At the PBEsol0 level, CsPbBr2Cl (P4/mmm) (+1.6% biaxial strain in (100), no Poisson relaxation) shows a calculated minimum direct band gap of 3.264 eV. In experiments on unstrained CsPbBr2Cl (alloy, Pnma), the band gap is 2.59 eV.
According to GGA-PBEsol, Si5Ge7 (C2) has a ΔE_f of 0.14 eV/atom.